Crystal & Symmetry & Case & Functional & Result & experiment \\
\hline
tetragonal K5PtAuO2 & P4/mmm & - & PBEsol & shear modulus (Hill average) 12.70 GPa; Young's modulus (Hill average) 32.45 GPa; elastic constant C11 49.24 GPa; elastic constant C12 6.07 GPa; elastic constant C13 9.40 GPa; elastic constant C33 76.11 GPa & - \\
Y5ScRh3Pd3 & Imm2 & - & r2SCAN+SOC & energy of formation -0.90 eV per atom & - \\
cubic Ti2Cu & Fd-3m & - & TM & density of states within about 0.4 eV of the Fermi level 1.137 states/eV per atom; spin polarisation near the Fermi level 6.46 %; largest spin moment on one atom 0.443 μB & - \\
rhombohedral Au3VSSe3 & R3m & - & PET-OMat-S+D3(BJ) (machine-learned potential) & volume 25.9 Å³ per atom & - \\
PbHgSe2 & I-42d & - & r2SCAN & lowest optical phonon at the zone centre (negative if imaginary) 17.30 cm⁻¹ & - \\
orthorhombic AlSeCl & Pmmn & at 1 GPa & DD-r2SCANH & calculated band gap 2.67 eV & - \\
monoclinic ScInS3 & P2/m & - & r2SCAN & mean electron mass 0.43 electron masses & - \\
C12H10Cl2HgN2O4 & P-1 & - & HSE06+D3(BJ) & volume 11.2 Å³ per atom & volume = 11.63 Å³/atom (298 K, diffraction) \\